{"compound": "AgRbI2", "space_group": "Cmcm, no. 63", "method": "DFT-HSE06", "theoretical bandgap energy [eV]": 3.09}
{"compound": "double perovskite IrCoLa2O6", "experiment": "band gap = 0.26 eV (thermal activation of resistivity)", "method": "DFT-HSE06", "theoretical bandgap energy [eV]": 1.38}
{"compound": "Tm2ErK3Se6", "space_group": "C2/m, no. 12", "method": "DFT-HSE06", "remark": "4f levels left out", "theoretical bandgap energy [eV]": 2.76}
{"compound": "InCeBa2S5", "space_group": "Cmc2_1, no. 36", "method": "DFT-HSE06", "theoretical bandgap energy [eV]": 2.28}
{"compound": "InCa2Si2", "space_group": "Cmmm, no. 65", "method": "DFT-r2SCAN", "theoretical bandgap energy [eV]": 0.00}
{"compound": "CsLi2BrCl2", "space_group": "Cmcm", "method": "r²SCAN+rVV10", "theoretical bandgap energy [eV]": 5.79}
{"compound": "IrZrLiGe", "space_group": "F-43m, no. 216", "method": "DFT-HSE06", "theoretical bandgap energy [eV]": 2.27}
{"compound": "Pa6MnCl15", "space_group": "Fmm2, no. 42", "method": "DFT-HSE06", "theoretical bandgap energy [eV]": 0.77}
{"compound": "Pd3MgB", "space_group": "P4/mbm, no. 127", "method": "DFT-r2SCAN", "theoretical bandgap energy [eV]": 0.00}
{"compound": "In2Te2Se", "space_group": "I4_1md, no. 109", "method": "DFT-HSE06", "theoretical bandgap energy [eV]": 1.91}
{"compound": "RbZn2HP2O8", "space_group": "P-1, no. 2", "method": "DFT-HSE06", "theoretical bandgap energy [eV]": 5.96}
{"compound": "Ca4PdAu", "space_group": "C2/c", "method": "DFT-r2SCAN", "theoretical bandgap energy [eV]": 0.00}
{"compound": "Ga3Ti7", "space_group": "C2/m, no. 12", "method": "DFT-r2SCAN", "theoretical bandgap energy [eV]": 0.00}
{"compound": "Sn5Pt5Nb4", "space_group": "I-4, no. 82", "method": "DFT-HSE06", "theoretical bandgap energy [eV]": 1.32}
{"compound": "cesium hexachloroplutonate(IV) (Cs2PuCl6)", "space_group": "Fm-3m, no. 225", "method": "DFT-HSE06", "theoretical bandgap energy [eV]": 3.15}
{"compound": "Cu3NiSe4", "space_group": "P-43m", "method": "DFT-HSE06", "theoretical bandgap energy [eV]": 0.00}
{"compound": "C14H14CdN4S2", "space_group": "P2_1/c, no. 14", "method": "r²SCAN+rVV10", "theoretical bandgap energy [eV]": 3.89}
{"compound": "RhAgSe2", "space_group": "P6_3/mmc, no. 194", "method": "DFT-HSE06", "theoretical bandgap energy [eV]": 0.88}
{"compound": "CsMgCl3·6H2O", "space_group": "C2/c, no. 15", "method": "DFT-HSE06", "theoretical bandgap energy [eV]": 6.40}
{"compound": "elpasolite N2H8NaCrF6", "method": "DFT-HSE06", "theoretical bandgap energy [eV]": 5.89}
{"compound": "K2PbNiO4", "space_group": "C2", "method": "DFT-HSE06", "theoretical bandgap energy [eV]": 1.76}
{"compound": "PuBiBa2O6", "space_group": "C2/m, no. 12", "method": "DFT-HSE06", "theoretical bandgap energy [eV]": 2.38}
{"compound": "EuFrCl3", "space_group": "P4/mbm, no. 127", "method": "DFT-HSE06", "theoretical bandgap energy [eV]": 2.91}
{"compound": "TcNpCa2N5", "space_group": "Cmc2_1, no. 36", "method": "DFT-HSE06", "theoretical bandgap energy [eV]": 1.04}
{"compound": "Cu2ZnO4", "space_group": "I41/amd", "method": "DFT-HSE06", "theoretical bandgap energy [eV]": 2.27}
{"compound": "PuBeBa2S5", "space_group": "Cmc2_1, no. 36", "method": "DFT-HSE06", "theoretical bandgap energy [eV]": 1.64}
{"compound": "CuAcAsH", "space_group": "P3m1, no. 156", "method": "DFT-r2SCAN", "theoretical bandgap energy [eV]": 0.41}
{"compound": "Os3URb2O12", "space_group": "C2, no. 5", "method": "DFT-r2SCAN", "theoretical bandgap energy [eV]": 0.00}
{"compound": "NiPd(NH3)4(C2O4)2·4H2O", "space_group": "I222, no. 23", "method": "r²SCAN+U+rVV10", "theoretical bandgap energy [eV]": 3.54}
{"compound": "SnInAg2Se4", "space_group": "Pmn2_1, no. 31", "method": "r²SCAN+rVV10", "theoretical bandgap energy [eV]": 0.00}
{"compound": "V2CaO5", "space_group": "Pmmn, no. 59", "method": "GW (G₀W₀@r²SCAN)", "theoretical bandgap energy [eV]": 2.66}
{"compound": "pachnolite (NaCaAlF6·H2O)", "method": "DFT-HSE06", "theoretical bandgap energy [eV]": 9.08}